Computed values

| Compound | Symmetry | Method | Remark | Result | experimental value |
|---|---|---|---|---|---|
| cubic CsRbNaYCl6 | F-43m | r²SCAN | doubtful | reciprocal of the direction-averaged inverse hole effective mass 1.796 mₑ | - |
| pyrite-type zinc peroxide | - | HSE | - | calculated energy gap 4.46 eV | ZnO2 (Pa-3): band gap 4.6 eV (nanostructure, optical absorption) |